First-principles data

Within PBEsol, a sheet of SnMgO2 (+1% biaxial strain in its plane) is found to have an electron affinity of 2.9 eV.

CsCl-type ScRu (8 GPa) was studied in PBEsol, where its density of states within about 0.2 eV of the Fermi level equals 0.832 states/eV per atom, its mean Fermi velocity equals 5.608 10⁵ m/s and its melting point equals 2272 K. Experiment gives ScRu (CsCl type, Pm-3m) at ambient pressure a melting point of 2210 °C, or 2483 K.

CuCrTe2 (#115) (+1% axial strain in the [100] direction) was studied in PBEsol, where its magnetic moment equals 0.8 μB per atom.

Zr3Pb3C4Ge2 (#156) was studied in rev-vdW-DF2, where its volume equals 20 Å³ per atom.

Within LDA (VWN), MgH2 (Fm-3m) (remark: doubtful: it includes the strain energy of another functional's geometry) is found to have an energy relative to the rutile structure of 90.00 meV/atom.

tetragonal perovskite barium metatitanate was studied in BLYP (remark: doubtful: it relaxed to a cell whose proportions differ from the given one's by over 8%), where its calculated band gap equals 1.8 eV. Experiment gives BaTiO3 (P4mm) a band gap of 3.2 eV.

Ba2FeNbO6 (P4/mmm) (+0.75% biaxial strain in the (001) plane) was studied in PBEsol, where its density of states within about 0.2 eV of the Fermi level equals 0.262 states/eV per atom, its spin polarisation near the Fermi level equals -41.77 %, its largest spin moment on one atom equals 3.396 μB, its energy relative to the unstrained cell equals 1.120 meV/atom and its mean in-plane stress, positive in tension equals 2.001 GPa.

Within r2SCAN, iron diboride (FeB2) (#62) (+2% isotropic strain within the (010) plane) is found to have a volume of 7 Å³ per atom. Measurements on unstrained FeB2 (P6/mmm) find a volume of 8.12 Å³/atom (diffraction).

ordered GaP0.625As0.375 (#6) (+1.5% isotropic strain within the (100) plane) was studied in LDA, where its calculated band gap equals 0.6 eV.

La2YAl3O9 (#65) was studied in PBEsol, where its lattice constant a equals 5.293 Å, its lattice constant b equals 15.86 Å, its lattice constant c equals 3.739 Å, its density equals 6.259 g/cm³, its mean distance to the nearest neighbour equals 2.016 Å and its shortest distance from Al to its first shell of neighbours equals 1.863 Å.

sinoite (disilicon dinitride oxide) (4 GPa) was studied in HSE06@PBE, where its calculated band gap equals 6.8 eV.

Within SevenNet-l3i5 (machine-learned potential), Ni3Cu3InBi (#6) (+1% isotropic strain within the (001) plane) (remark: doubtful: it relaxed to a cell whose proportions differ from the given one's by over 8%) is found to have a volume of 15 Å³ per atom.

Within PBEsol, KLaZr2Se6 (#123) (4.5 GPa) is found to have a change in volume of -5.927 %.

ordered Ta0.5Nb0.5MnRu2 (#166) (-1% isotropic strain within the (0001) plane) was studied in PBE, where its magnetic moment equals 1.0 μB per atom.

Within r2SCAN+D4, CuSbOSe (R3m) (remark: doubtful) is found to have an electron effective mass of 0.85 electron masses.

Cu2PbGeS4 (#82) (-2.4% isotropic strain within the (001) plane) was studied in PET-MAD-S 1.6 (machine-learned potential), where its lowest optical phonon at the zone centre (negative if imaginary) equals 28.51 cm⁻¹.